Crystal & Symmetry & System & Functional & Remark & Result & experiment \\
\hline
tetragonal AuIn$_{2}$ & I4/mcm & - & DFT (PBEsol) & without LO-TO splitting & maximum zone-center phonon frequency (no LO-TO splitting) 153 cm-1 & - \\
Pd3In & Pm-3m & +1.5% biaxial strain in the (111) plane, other dimensions held & HSE06 hybrid DFT & - & lowest Γ-point phonon frequency excluding acoustic modes (imaginary reported as negative) 107.4 cm-1 & - \\
Ca3STe2 & P-3m1 & - & mTASK & - & theoretical minimum direct energy gap 3.979 eV & - \\
cubic TaTiWMo & F$\bar{4}$3m & - & mBEEF & - & formation energy per atom -0.07 eV atom⁻¹ & - \\
orthorhombic BeZnSeTe & Pmm2 & - & r2SCAN meta-GGA & - & longest Zn bond length in the first coordination shell 2.594 Å & - \\
orthorhombic Cs$_{2}$SnBrCl$_{3}$I$_{2}$ & Fmm2 & +3% biaxial strain in the (100) plane, other dimensions held & r2SCAN meta-GGA & without LO-TO splitting & maximum zone-center phonon frequency (no LO-TO splitting) 274 cm-1 & - \\
trigonal MgPbZnSe$_{3}$ & P3m1 & - & DFT (PBEsol) & - & effective mass of electrons 0.57 mₑ & - \\
tetragonal LaCuOTe (lanthanum copper oxytelluride) & P4/nmm & - & HSE06 hybrid DFT & - & theoretical minimum direct energy gap 2.296 eV & band gap = 2.31 eV (P4/nmm, 298 K, bulk) \\
tetragonal MgTaPd$_{6}$ & P4/mmm & - & PET-OMAD-S (machine-learned potential) & - & c$_{44}$ 98.66 GPa; polycrystalline Poisson's ratio ν (Hill average) 0.302; polycrystalline P-wave velocity 4.861 km s⁻¹; transverse acoustic velocity v$_{T}$ in polycrystalline form 2.588 km s⁻¹; Debye temperature (elastic) 349.8 K & - \\
Zr3NbAg2 & P4/mmm & - & r2SCAN-L & - & theoretical band-gap energy 0.00 eV & - \\
cubic Li$_{6}$SbO$_{5}$I & F$\bar{4}$3m & - & r2SCAN+D3(BJ)-ATM & - & lowest Γ-point phonon frequency excluding acoustic modes (imaginary reported as negative) 88.22 cm-1; one-third of the trace of the high-frequency dielectric tensor 3.341; isotropically averaged refractive index n(λ → ∞) 1.828; refractive index difference n$_{e}$ − n$_{o}$ 0.000 & - \\
cubic NaBaHgAs & F$\bar{4}$3m & - & r2SCAN meta-GGA & - & volume 29.2 Å^3/atom & - \\
tetragonal TiNbVBi & I4/mmm & - & r2SCAN meta-GGA & - & volume 18.2 Å^3/atom & - \\
Sr2RuInO6 & Fm-3m & on the lattice of Sr2RuAlO6 & SCAN+rVV10 & - & theoretical band-gap energy 0.96 eV & - \\
orthorhombic BaCdAg$_{2}$Zn & F222 & - & HSE06 hybrid DFT & - & lowest Γ-point phonon frequency excluding acoustic modes (imaginary reported as negative) 49.15 cm-1 & - \\
hexagonal ordered Hf$_{0.5}$Zr$_{0.25}$Ti$_{0.25}$N & P$\bar{6}$m2 & - & r2SCAN meta-GGA & - & bulk resistivity at room temperature 24.8 μΩ·cm & - \\
orthorhombic K$_{2}$CuI & Cmcm & - & DFT-LDA & - & formation energy per atom -0.66 eV atom⁻¹ & - \\
Sc6O & P-31m & at 1 GPa & HSE06 hybrid DFT & without LO-TO splitting & maximum zone-center phonon frequency (no LO-TO splitting) 350 cm-1 & - \\
cubic Re$_{3}$Ga & Fm$\bar{3}$m & on the lattice of Mn3Ga & HSE06 hybrid DFT & without LO-TO splitting & maximum zone-center phonon frequency (no LO-TO splitting) 158 cm-1 & - \\
cubic MoNiAl$_{2}$ & Fm$\bar{3}$m & +3% biaxial strain in the (001) plane, other dimensions held & DFT (PBEsol) & without LO-TO splitting & maximum zone-center phonon frequency (no LO-TO splitting) 297 cm-1 & - \\
tetragonal Mg$_{4}$Sb$_{2}$O & I4/mmm & - & r2SCAN meta-GGA & without LO-TO splitting & maximum zone-center phonon frequency (no LO-TO splitting) 372 cm-1 & - \\
InGaAl4P2As4 & Cm & on the lattice of InGaAl4P2Sb4 & DFT (PBEsol) & without LO-TO splitting & maximum zone-center phonon frequency (no LO-TO splitting) 344 cm-1 & - \\
tetragonal ordered Mg$_{0.25}$Cd$_{0.25}$Hg$_{0.5}$Se & I$\bar{4}$2m & - & DFT (PBEsol) & - & K$_{0}$ 50 GPa & - \\
α-titanium & P6$_{3}$/mmc & - & DFT (PBEsol) & - & density of states within about 0.2 eV of the Fermi energy 1.128 states/eV per atom; mean Fermi speed 2.705 10⁵ m/s; ħω_p (directional average) 3.945 eV; intraband plasma energy for polarisation parallel to the basal plane 3.915 eV; c-axis Drude plasma frequency 4.005 eV; product of resistivity and electron mean free path, averaged over directions 11.33 10⁻¹⁶ Ω m² & plasma energy = 2.52 eV (Drude fit by eye to infrared optical constants) \\
cubic ZrWMo$_{2}$ & Fm$\bar{3}$m & - & DFT-LDA & - & density of states within about 0.2 eV of the Fermi energy 0.722 states/eV per atom; mean Fermi speed 6.747 10⁵ m/s & - \\
Ag2AuIn & P4/mmm & - & HISS & without LO-TO splitting & maximum zone-center phonon frequency (no LO-TO splitting) 147 cm-1 & - \\
orthorhombic NbAu & Pmma & - & DFT (PBEsol) & - & lowest Γ-point phonon frequency excluding acoustic modes (imaginary reported as negative) 78.02 cm-1 & - \\
tetragonal LaPdMnGe$_{2}$ & I$\bar{4}$m2 & +2% biaxial strain in the (110) plane, other dimensions held & HSE06 hybrid DFT & - & magnetic moment 0.90 μ_B/atom & - \\
monoclinic Cd$_{2}$HgSe$_{3}$ & Cc & - & DFT (PBEsol) & without LO-TO splitting & maximum zone-center phonon frequency (no LO-TO splitting) 189 cm-1 & - \\
trigonal ordered SnS$_{0.25}$Se$_{1.75}$ & P3m1 & - & r2SCAN meta-GGA & doubtful: it includes the strain energy of another functional's geometry & formation energy per atom -0.43 eV atom⁻¹ & - \\
trigonal NaScS$_{2}$ & P$\bar{3}$m1 & - & HSE06 hybrid DFT & - & theoretical band-gap energy 2.74 eV & - \\
trigonal ordered CdS$_{0.5}$Te$_{0.5}$ & P3m1 & - & PET-OMAD-S (machine-learned potential) & - & volume 29.3 Å^3/atom & - \\